Calculations on GeSi5 (P3m1, #156) (+1.5% equibiaxial strain in (0001)) with DFT (PBEsol) yield an a of 3.926 angstrom, a c of 9.408 angstrom, a ρ of 2.817 g/cm³, a mean nearest-neighbour distance of 2.368 angstrom, a distance from germanium to the closest atom in its first coordination shell of 2.403 angstrom and a longest Ge bond length in the first coordination shell of 2.404 angstrom. Calculations on a nanosheet of Bi2SeTe2 with HSE06 hybrid DFT (remark: doubtful) yield an ionization energy of 6.23 eV. Calculations on PtNiGeSi (Pmn21, #31) (uniaxial strain ∥ [010]: +1.5%) with DFT-LDA yield an a of 3.447 angstrom, a b lattice parameter of 5.566 angstrom, a c of 5.795 angstrom, a ρ of 10.59 g/cm³, a mean nearest-neighbour distance of 2.382 angstrom and a distance from silicon to the closest atom in its first coordination shell of 2.345 angstrom. Calculations on CsPt2Se3 (R-3m, #166) (keeping the CsPt2S3 lattice) with HSE06@PBE yield a calculated minimum direct band gap of 1.572 eV. With DFT (PBE), we obtain for zinc-blende AlP (F-43m) (+2.25% biaxial strain in the (001) plane, other dimensions held) a frequency of the lowest Γ-point optical mode (negative values denote imaginary frequencies) of 404.5 cm^-1, a mean high-frequency relative permittivity of 8.232, a n_avg (long-wavelength limit, mean over directions) of 2.869 and a birefringence Δn (n_e − n_o) of -0.021. When unstrained AlP (F-43m) is measured, the electronic permittivity is 7.54 and the refractive index is 2.97 (at the band-gap energy). With MACE-MPA-0 (machine-learned potential), we obtain for SnSSe (Cc, #9) (uniaxial [010] strain of +1.6%, laterally clamped) a strain-induced change in total energy of 0.405 meV/atom and a uniaxial stress σ (positive in tension) of 0.251 GPa. Calculations on GeSi3O8 (Cmmm) (+1.6% biaxial strain in the (001) plane) with DFT (PBEsol) yield an average volume per atom of 8.4 Å3/atom. With DFT-LDA, we obtain for Li2TaVO6 (R3, #146) a formation energy from the elements of -2.84 eV atom⁻¹. With r2SCAN meta-GGA, we obtain for RuPdGe2 (Pmn21, #31) (-0.75% equibiaxial strain in (100)) a strain-induced change in total energy of 1.724 meV/atom and a mean in-plane stress (negative in compression) of -2.410 GPa. Calculations on Sr2RuNbO6 (I4/m, #87) (-0.75% equibiaxial strain in (001)) with HSE06 hybrid DFT yield a net magnetic moment μ of 0.10 μ_B/atom. Calculations on NbReS2Se2 (P-6m2) (+3% biaxial strain in the (0001) plane, other dimensions held) with optB88-vdW yield a density of states N(E) averaged over approximately E_F ± 0.2 eV of 0.752 states/eV per atom, a strain-induced change in total energy of 24.76 meV/atom and a mean in-plane stress (negative in compression) of 6.144 GPa. Calculations on In2Ga3N5 (R3m) (+1.5% shear strain between [1-100] and [11-20]) with DFT-LDA yield a calculated band gap of 0.17 eV. Experiment gives In2Ga3N5 (alloy, P63mc) a band gap of 2.05 eV (film, optical transmission). Calculations on Pb3Zr2O7 (I4/mmm, #139) (under 3 GPa pressure) with HSE06 hybrid DFT yield a calculated minimum direct band gap of 3.040 eV. With r2SCAN meta-GGA, we obtain for Pt2Mo-type VNi2 (-1.5% equibiaxial strain in (100)) an a of 2.546 angstrom, a b lattice parameter of 3.480 angstrom, a c of 7.429 angstrom, a ρ of 8.493 g/cm³, a mean nearest-neighbour distance of 2.465 angstrom and a distance from vanadium to the closest atom in its first coordination shell of 2.465 angstrom. When VNi2 (Immm) is measured, a = 2.559, b = 3.549, c = 7.641 Å (diffraction, on the paper's own axes). With MACE-MPA-0 (machine-learned potential), we obtain for YLuSi2O7 (C2, #5) (remark: without LO-TO splitting) a top zone-centre optical mode of 1039 cm^-1. With DFT-LDA, we obtain for LaBi2RuO6 (R3, #146) a net magnetic moment μ of 0.10 μ_B/atom.